Simulation summary

compound; symmetry; case; functional; V/N [Å³/atom]; expt.
CuInC4N4; P-43m; -; PBEsol; 22; -
Ti₂N; P3̄1m; -; PBEsol; 12; Ti2N (I41/amd): volume = 12.58 Å³/atom (diffraction)
rock-salt BaO; Fm3̄m; +1% biaxial strain parallel to (001); PBEsol; 21; -
half-Heusler HfPdSn; F4̄3m; -; PBEsol; 21; volume = 20.83 Å³/atom (diffraction)
Cd₂Hg₂ZnSe₅; R3m; +2.4% biaxial strain parallel to (101̄0); Stillinger-Weber (force field); 28; -
Ni₇Ge; Fm3̄m; +2.4% biaxial strain parallel to (001); r²SCAN+rVV10; 11; -
WRh₂Al; I4/mmm; -; PBEsol; 14; -
GeSi₅; I4̄m2; at 1 GPa; r2SCAN; 20; -
Ba₂Rh₂Si₃Ge₃; C2; -2.25% axial strain in the [001] direction; BEEF-vdW; 21; -
RbInSe; Cmcm; -; vdW-DF2; 39; -
Cs₂RbK₃At₆; Cm; -; N12; 55; -
Ca₃FeCu₂O₆; C2/m; -; PBEsol; 12; -
Ca₃YLu₂Ir₆; Cmmm; -; PET-OMat-S (machine-learned potential); 20; -
SrPd₂SiAs; I4mm; -; PBEsol; 19; -
Tl₃Ga₃SeS₂Te₃; P1; at 2 GPa; PET-OMAD-S+D3(BJ) (machine-learned potential); 23; -
Ta₅W; P1̄; -; r2SCAN; 18; -